DFT results

DD-r2SCANH run on Na3Fr2Br4Cl in C2/m, no. 12 finished: computed band gap = 6.87 eV
GAM run on MgLa2Y in P4mm (remark: without LO-TO splitting) finished: highest zone-center phonon = 219 cm-1
PET-MAD-S 1.6 (machine-learned potential) run on Ca2Br7Cl in P1, no. 1 finished: volume = 31.0 Å³/atom
DFT (PBEsol) run on TiSc2SrO6 in P-3m1, no. 164 finished: electron effective mass = 2.11 m_e
DFT (PBEsol) run on NbZrCN in Pmma, no. 51 finished: elastic Debye temperature = 669.8 K
TM run on CdIn2SnO6 in R-3 finished: computed smallest direct gap = 0.989 eV
hybrid DFT (HSE06) run on ZnSr2Te2F2 in P-4m2, no. 115, +3.6% biaxial strain in the (100) plane finished: computed smallest direct gap = 2.104 eV
rVV10 run on Sc4SSe3Te2 in R3m, no. 160, on the lattice of In4SSe3Te2 finished: computed smallest direct gap = 1.220 eV
DFT (LDA) run on ZnYSi in I41md, no. 109, on the lattice of LaZnSi finished: density of states within about 0.2 eV of the Fermi level = 0.443 states/eV per atom
optB88-vdW run on Ni2In-type SrF2 in P63/mmc, no. 194 (remark: doubtful: it includes the strain energy of another functional's geometry) finished: energy relative to the fluorite structure = 127.6 meV/atom
DFT (PBEsol) run on Sr2PAt in R-3m, no. 166 finished: volume = 34.5 Å³/atom
DFT (PBEsol) run on Zn5Se2S2Te in Imm2 finished: mean distance from S to its 4 nearest neighbours = 2.344 Å
DFT (PBEsol) run on Zn5MgO6 in P-3m1, no. 164, +1% uniaxial strain along [0001], other dimensions held finished: computed band gap = 1.20 eV
DFT (PBEsol) run on HgGa4P4Se in R3m, -0.75% biaxial strain in the (0001) plane finished: volume = 21.2 Å³/atom
DFT (LDA) run on GeSi10C in P3m1, no. 156 finished: lowest optical phonon at the zone centre (negative if imaginary) = 67.24 cm⁻¹
r2SCAN+D3(BJ) run on InSiS3 in P-31m, no. 162 finished: lowest optical phonon at the zone centre (negative if imaginary) = 58.48 cm⁻¹
DFT (r2SCAN) run on GaCaAsO in P63mc, no. 186, on the lattice of CaAlAsO (remark: without LO-TO splitting) finished: highest zone-center phonon = 651 cm-1
HSE06+D3 run on TlBiCl6 in P312 finished: volume = 31.2 Å³/atom
DFT (r2SCAN) run on Pt2FeZr in C2/m, no. 12 finished: magnetic moment = 0.51 μB/atom
optPBE-vdW run on AuCuDy2 in Fm-3m, no. 225, +3% shear strain between [110] and [001] finished: density of states within about 0.2 eV of the Fermi level = 4.500 states/eV per atom, mean Fermi velocity = 0.877 10⁵ m/s, spin polarisation near the Fermi level = -86.26 %, largest spin moment on one atom = 4.523 μB, energy relative to the unstrained cell = 2.187 meV/atom, shear stress = 0.993 GPa
DFT (r2SCAN) run on Sn2Si3C4Ge in P3m1, no. 156 finished: volume = 14.5 Å³/atom
DFT (LDA) run on AlNiFeTi in F-43m, no. 216, +4.5% biaxial strain in the (001) plane, other dimensions held finished: magnetic moment = 0.00 μB/atom
DFT (LDA) run on Sc2BaO2 in I4/mmm, no. 139 finished: volume = 22.7 Å³/atom
hybrid DFT (HSE06) run on H4NF-III, +3% shear strain between [110] and [001] (remark: without LO-TO splitting) finished: highest zone-center phonon = 3253 cm-1 [experimental value: unstrained H4NF (P63mc): highest zone-centre phonon 2876 cm⁻¹ (powder, Raman spectroscopy)]